* Pb₄S₂SeTe(112̄0) (#160), 6.6 Å slab: DFT (r2SCAN) theoretical VBM–CBM gap 0.9 eV
* baddeleyite-type titanium(IV) oxide(001), 7.4 Å slab: DFT (PBEsol) theoretical VBM–CBM gap 2.9 eV [experiment: TiO2 (TiO2(B)): band gap = 3.0 eV (n-type)]
* Al2PAs (P3m1), (11-20) surface, 9.8 Å film: hybrid DFT (HSE06) theoretical VBM–CBM gap 2.3 eV
* HgPd₂Pt(010) (#12), 4.4 Å slab: vdW-DF-C09 theoretical VBM–CBM gap 0.0 eV
* Sn2GeSiO8 (Pmmm): HSE06@PBE theoretical VBM–CBM gap 3.2 eV
* CuCl, (110) film, about 9 Å thick: hybrid DFT (HSE06) theoretical VBM–CBM gap 2.7 eV
* S₃Se₂Te₃Zn₈ (#6): HSE06+D3(BJ) theoretical VBM–CBM gap 1.9 eV
* beta-cobalt monoaluminide: DFT (PBE) theoretical VBM–CBM gap 0.0 eV [experiment: band gap = 0 eV (metallic, no gap)]
* PtSn4 (Ccce), (001) surface, 9.6 Å film: DFT (r2SCAN) theoretical VBM–CBM gap 0.0 eV [experiment: bulk PtSn4 (orthorhombic PtSn4 type, Ccce): band gap = 0 eV (metallic, no gap)]
* germanium(IV) selenide (GeSe₂) (#43), (100) surface, 12.7 Å slab: DFT (PBE) theoretical VBM–CBM gap 1.2 eV [experiment: bulk GeSe2 (amorphous): optical gap = 2.1 eV (298 K)]
* HfO₈SiTi₂ (#21): DFT (PBEsol) theoretical VBM–CBM gap 2.2 eV
* Ba₂O₆SnTi (#225): revPBE theoretical VBM–CBM gap 3.0 eV
* β-As₂BaZn₂(101), 3.9 Å slab: r²SCAN+D3(BJ) theoretical VBM–CBM gap 0.8 eV [experiment: bulk As2BaZn2 (tetragonal ThCr2Si2-type (beta), I4/mmm): band gap = 0.23 eV (ceramic, four-probe dc conductivity)]
* tetragonal silver gallium disulfide(110), 6.1 Å slab: vdW-DF theoretical VBM–CBM gap 2.1 eV [experiment: bulk AgGaS2 (I-42d): band gap = 2.7 eV]
* ordered Ga₀.₅In₁.₅O₃ (#146): hybrid DFT (HSE06) theoretical VBM–CBM gap 3.0 eV
* Cd₃Cl₄HgS₈Sb₄ (#6): PBE0@PBE theoretical VBM–CBM gap 2.9 eV